First-principles data

We ran revPBE on monoclinic barium bismuthate [C2/m] (remark: doubtful: the gap is so narrow that the bands may be crossed or inverted) and found that its theoretical E_g is 0.13 eV.

When ZrMoN2 [P-6m2] is calculated with DFT (PBEsol), the lowest Γ-point phonon frequency excluding acoustic modes (imaginary reported as negative) is 175.7 cm-1.

We ran DFT (PBEsol) on hexagonal gadolinium chloride and found that its atomic volume is 23.5 Å3/atom. Measurements on it find a volume of 24.09 Å³/atom (diffraction).

We ran DFT (PBEsol) on Ga2Al3AsSb4 [R3m] (remark: doubtful: the gap is so narrow that the bands may be inverted) and found that its hole effective mass (harmonic mean over directions) is 0.103 m₀.

We ran DFT (PBEsol) on a thin film exposing the (0001) face of Li5In4 (slab thickness ca. 9 Å, Miller indices {111} in the underlying cubic lattice, Na substitution at the outermost Li positions) and found that its nearest-neighbor distance averaged over all atoms is 2.894 Å, its vertical height h between the lowest and highest atoms is 8.761 Å and its substituent–host NN distance in the slab is 3.128 Å.

When Nb4AsP3 [Pmm2] (under -2% of biaxial strain in the (001) plane ({001} on the underlying tetragonal axes)) is calculated with DFT (PBEsol), the average DOS within approximately ±0.4 eV of the Fermi level is 0.283 states/eV per atom.

We ran LDA (VWN) on a (0001)-oriented surface of Cu2ZrP2 [P-3m1] (thickness t = 18.3 Å) and found that its average DOS within approximately ±0.2 eV of the Fermi level is 0.167 states/eV per atom.

When ZrMoS4 [R3m] is calculated with r2SCAN+D3(BJ) (remark: doubtful), the average DOS within approximately ±0.4 eV of the Fermi level is 0.161 states/eV per atom.

When a (110)-oriented surface of silica (SiO2) [I-4] (thickness t = 6.3 Å) is calculated with DFT (r2SCAN), the E_vac − E_CBM is 4.51 eV. When SiO2 (phase not stated) is measured, the electron affinity is 0.9 eV.

When L11 CoPt is calculated with DFT (r2SCAN), the average DOS within approximately ±0.4 eV of the Fermi level is 0.894 states/eV per atom, the electron spin polarization in an energy window around E_F is -65.45 % and the largest local magnetic moment (spin contribution) is 2.087 μB. When CoPt (CuAuI type, P4/mmm) is measured, the ordered moment is 1.6 μB (for Co, ordered).

We ran DFT (PBE) on SnSiGeC [Imm2] and found that its mean interatomic distance between carbon and its 4 nearest neighbouring atoms is 2.015 Å.

We ran PW91 on BaCa2NSb [P4/mmm] and found that its theoretical highest occupied to lowest unoccupied eigenvalue gap is 0.000 eV.

When Sb substituting for S in 1T-TiS2 [P-3m1] (under +1.5% of biaxial strain in the (0001) plane, 1 in 18) is calculated with PBE+D3(BJ), the average DOS within approximately ±0.4 eV of the Fermi level is 0.380 states/eV per atom.

When C substituting for Ge (site 3 of 4) in SnSi3Ge4 [Cm] (12.5% C) is calculated with DFT (PBE), the lattice parameter a is 14.72 Å, the cell length b is 3.918 Å, the c lattice constant is 6.853 Å, the doped-site bond distance d_avg, averaged over the 4 nearest neighbours is 2.105 Å and the change in average atomic volume is -7.884 %.

When YScInN3 [Imm2] is calculated with DFT (PBEsol), the lattice parameter a is 3.310 Å, the cell length b is 4.694 Å, the c lattice constant is 9.823 Å, the crystal density is 6.325 g/cm³, the nearest-neighbor distance averaged over all atoms is 2.286 Å and the minimum nearest-neighbour distance is 2.245 Å.

We ran EAM (force field) on a (111)-oriented surface of bcc iron (thickness t = 5.7 Å) and found that its surface formation energy is 2.00 J m⁻². In experiments on Fe (Im-3m), the mean surface energy is 2.1 J/m² (generally measured just below the melting point).

When a (001)-oriented surface of Mg3Ru2 [P4132] (thickness t = 5.2 Å) is calculated with PET-MAD-S 1.6 (machine-learned potential), the surface formation energy is 1.59 J m⁻².

When a Hg substitutional on Al in aluminum diboride (AlB2) [P6/mmm] (substituted fraction x = 1/8) is calculated with DFT (PBE), the average DOS within approximately ±0.4 eV of the Fermi level is 0.150 states/eV per atom.

We ran RPBE on a (001)-oriented surface of scheelite-type lead molybdate (thickness t = 9.2 Å) and found that its ionization energy is 6.89 eV.

When a (100)-oriented surface of In3P2Sb [Imm2] (thickness t = 8.6 Å) is calculated with hybrid DFT (HSE06), the theoretical direct band gap is 1.881 eV.

We ran WC on a neutral N vacancy (next to 5 Sc and 1 Y) in YSc2N3 [C2/m] (24-atom cell) and found that its theoretical maximum gap around the Fermi energy is 0.276 eV and its theoretical highest occupied to lowest unoccupied eigenvalue gap is 0.000 eV.

We ran AM05 on a neutral N vacancy (site 1 of 4) in Sc4AlInN6 [Cmmm] (24-atom cell) and found that its theoretical highest occupied to lowest unoccupied eigenvalue gap is 0.000 eV.

When V2NbB2C [P-3m1] is calculated with RPBE, the theoretical E_g is 0.00 eV.

We ran AM05 on a (100)-oriented surface of alpha-tungsten diphosphide (thickness t = 14.8 Å) and found that its workfunction is 4.57 eV.

When the (010) surface of TlBS3 [P21/c] (5.9 Å film) is calculated with HSE06@PBE, the theoretical E_g is 3.09 eV.

When Sn substituting for As in KCu4As2 [R-3m] (1 in 8) is calculated with PET-OMAD-S (machine-learned potential), the substitution energy E_sub is 0.61 eV.

When the (010) surface of InGaAlAs3 [Imm2] (8.3 Å film) is calculated with DFT (PBE), the ionization energy is 5.00 eV.

When a Br substitutional on Te in PtBiTe [P213] (substituted fraction x = 1/8) is calculated with DFT (PBEsol), the average DOS within approximately ±0.4 eV of the Fermi level is 0.441 states/eV per atom.

We ran DFT (PBE) on the (100) surface of MgZnTe2 [Pmn21] (6.7 Å film) and found that its E_vac − E_CBM is 3.25 eV.

We ran revPBE on W3MoRu2 [Amm2] (remark: doubtful: the average over energy may be far from the value at the Fermi level itself, and can even change the other way) and found that its average DOS within approximately ±0.4 eV of the Fermi level is 0.834 states/eV per atom.

When a neutral Al antisite on the Sb site in ordered Al0.75In0.25Sb [P-43m] (supercell of 32 atoms) is calculated with DFT (r2SCAN), the theoretical maximum gap around the Fermi energy is 0.814 eV and the theoretical highest occupied to lowest unoccupied eigenvalue gap is 0.000 eV.

When ilmenite-type lithium tantalate is calculated with PET-OMat-S (machine-learned potential), the atomic volume is 11.5 Å3/atom. Measurements on LiTaO3 (R3c) find a volume of 10.57 Å³/atom (293 K, diffraction).